Mg3HgZn4Te8 (P3m1, no. 156); PBEsol; formation energy from the elements -0.50 eV atom⁻¹
cobalt monotelluride (CoTe) (P6_3/mmc, no. 194); LDA; frequency of the lowest Γ-point optical mode (negative values denote imaginary frequencies) 106.2 cm⁻¹
Ba4Po3Te (Pm-3m, no. 221); LDA (VWN); harmonic mean of the directional hole effective masses 0.307 m0
RhAl3 (C2/c, no. 15); HSE06; formation energy from the elements -0.64 eV atom⁻¹
K3ClI2 (P-3m1, no. 164); HSE06; formation energy from the elements -1.79 eV atom⁻¹
Ca2MgGa3 (R-3m, no. 166); HSE06; frequency of the lowest Γ-point optical mode (negative values denote imaginary frequencies) 80.34 cm⁻¹
Ba2LaRuO6 (R-3, no. 148), +2% uniaxial strain along [11-20]; r²SCAN (remark: not the ground state); frequency of the lowest Γ-point optical mode (negative values denote imaginary frequencies) 39.53 cm⁻¹
antifluorite dilithium oxide; PBEsol+D3(BJ); V/N 7.8 Å3/atom [experiment: volume 8.26 Å³/atom (diffraction)]
CuBC4N4 (P-43m), -4.5% uniaxial strain along [001]; r²SCAN+D4; static k value 3.3
molybdenum mononitride (MoN) (P6_3/mmc, no. 194), at 6 GPa; r²SCAN; ab-plane electron-phonon resistivity at 300 K 12.14 μΩ cm; phonon-induced electrical resistivity in the c direction at 300 K 50.75 μΩ cm; λ 0.687; conduction-electron mean free path at 300 K 5.093 nm
Ni2PtAg3Bi6 (R-3, no. 148); r²SCAN; DOS within ~0.4 eV of EF 0.373 states/eV per atom
SrNiSi (P4/nmm, no. 129); HISS; V/N 24.0 Å3/atom
Hf2ZrTiO8 (Cmm2, no. 35), +1.2% biaxial strain in the (001) plane; HSEsol; theoretical E_gap 4.31 eV
GdCuO2 (P6_3/mmc, no. 194), -1% biaxial strain in the (0001) plane; PBEsol (remark: without LO-TO splitting); highest-frequency Γ mode without LO–TO splitting 722 cm⁻¹
ScPdCuZn (F-43m, no. 216); r²SCAN; formation energy from the elements -0.52 eV atom⁻¹
In3BP4 (Amm2, no. 38); PET-MAD-S 1.6 (machine-learned potential); V/N 21.8 Å3/atom
InAsO4 (I-4), on the lattice of InPO4; HSE06+BSE; ground-state direct-exciton binding energy 1.363 eV; energy of the lowest optically active exciton 3.849 eV; refractive index n at 589 nm with electron-hole interaction 1.780
Cd2HfZn3 (P4/mmm, no. 123), on the lattice of Mg2HfZn3; r²SCAN; frequency of the lowest Γ-point optical mode (negative values denote imaginary frequencies) 65.13 cm⁻¹
ordered MgS0.6Se0.4 (Cm, no. 8), -1.2% biaxial strain in the (001) plane; r²SCAN; frequency of the lowest Γ-point optical mode (negative values denote imaginary frequencies) 67.02 cm⁻¹; mean clamped-ion dielectric constant 3.974; static refractive index n(0) averaged over directions 1.994
FrCs3Pt2H4 (Amm2, no. 38); PET-MAD-S 1.6 (machine-learned potential); formation energy from the elements -0.37 eV atom⁻¹
In2AlGaSe4 (P1), +0.8% biaxial strain in the (001) plane; HSE06; theoretical E_gap 0.82 eV
TiRhCu2 (P4/mmm, no. 123); PBEsol; V/N 12.8 Å3/atom
YScCSe (P-6m2, no. 187); HISS; V/N 18.2 Å3/atom
Cd2MgS2Te (P3m1, no. 156); PET-OMAD-S (machine-learned potential); elastic stiffness constant C44 12.63 GPa; Poisson's ratio (Hill) 0.363; polycrystalline longitudinal elastic wave velocity vl 3.909 km s⁻¹; polycrystalline shear wave velocity 1.811 km s⁻¹; Debye temperature from elastic wave velocities 202.4 K
Na4ZnAs2 (R-3m, no. 166); PBEsol (remark: doubtful); mean clamped-ion dielectric constant 6.485; static refractive index n(0) averaged over directions 2.547
ordered Mg0.4Zn0.6Te (Imm2, no. 44); TASK; theoretical minimum direct energy gap 3.071 eV
CaMgTl2Br5Cl (P1, no. 1); PBEsol; shear modulus (VRH average) 7.40 GPa; VRH Young's modulus 19.81 GPa; maximum zone-centre vibrational frequency of the computational cell 271.6 cm⁻¹; ΔH_mix relative to CaMgTl2Cl6 (R-3) and CaMgTl2Br6 (R-3) 0.067 meV per atom; Poisson's ratio (Hill) 0.338; polycrystalline longitudinal elastic wave velocity vl 2.460 km s⁻¹
Ni2CuGa (P4/mmm); WC; DOS within ~0.2 eV of EF 0.312 states/eV per atom
CaLaPd (I4mm, no. 107); PBEsol; electron-phonon resistivity at 300 K 72.3 μΩ cm
Mo4InC2As (P-6m2, no. 187); r²SCAN+D3(BJ)-ATM; V/N 14.0 Å3/atom
ScGaAl2N4 (Pmm2, no. 25), +2% biaxial strain in the (001) plane; PBEsol; V/N 11.7 Å3/atom
VCoGe (P6_3/mmc, no. 194), -2.4% biaxial strain in the (0001) plane, other dimensions held; vdW-DF3-opt1; theoretical E_gap 0.00 eV